As measured, unstrained Li2MnO3 (monoclinic layered honeycomb, C2/m) has an ordered moment of 2.29 μB (single crystal, for Mn, 10 K, single-crystal neutron diffraction). With RPBE, we obtain for monoclinic Li$_2$MnO$_3$ (+1.5% uniaxial strain along [100]) (remark: not the ground state) a highest spin moment of any atom of 2.666 μB.